boron subphosphide (B₆P) (R-3m, rhombohedral) by r²SCAN+rVV10 => lattice constant a 5.976 Å, lattice constant c 11.814 Å; vs experimental value: a = 5.984, c = 11.85 Å (boron carbide type, 300 K, X-ray diffraction)
antimonselite (diantimony triselenide) by RPBE (remark: it relaxed far from the starting structure) => lattice constant a 17.142 Å, lattice constant b 4.072 Å, lattice constant c 11.322 Å; vs experimental value: a = 11.788, b = 3.979, c = 11.635 Å (300 K, powder XRD, on the paper's own axes)
C15 HfV₂ (Fd-3m, cubic) by PBE => lattice constant a 7.318 Å; vs experimental value: a = 7.4 Å (C15 Laves, 298 K)
orthorhombic BaI2 (Pnma) by optB88-vdW => lattice constant a 8.894 Å, lattice constant b 5.289 Å, lattice constant c 10.719 Å; vs experimental value: a = 8.922, b = 5.304, c = 10.695 Å (diffraction, on the paper's own axes)
inverse spinel diiron nickel tetraoxide (Imma, orthorhombic) by HSEsol => lattice constant a 5.859 Å, lattice constant b 5.839 Å, lattice constant c 8.223 Å
BaSnS₂ (P2₁/c, monoclinic) by vdW-DF-cx => lattice constant a 6.066 Å, lattice constant b 12.011 Å, lattice constant c 6.210 Å, cell angle β 97.40 degrees; vs experimental value: a = 6.092, b = 12.162, c = 6.246 Å (monoclinic, P21/c setting, powder XRD, on the paper's own axes)
chromic chloride (CrCl₃) (C2/m, monoclinic) by B3LYP (remark: it relaxed far from the starting structure) => lattice constant a 6.132 Å, lattice constant b 10.621 Å, lattice constant c 9.874 Å, cell angle β 102.10 degrees; vs experimental value: a = 5.96, b = 10.319, c = 6.116 Å (monoclinic, powder, 293 K, neutron diffraction, on the paper's own axes)
Ba3Ta2Se9 (P21/c) by rVV10 => lattice constant a 7.445 Å, lattice constant b 12.522 Å, lattice constant c 17.805 Å, cell angle β 97.37 degrees; vs experimental value: a = 7.358, b = 12.374, c = 17.593 Å (monoclinic Ba3TM2Se9 type, 273 K, single-crystal XRD, on the paper's own axes)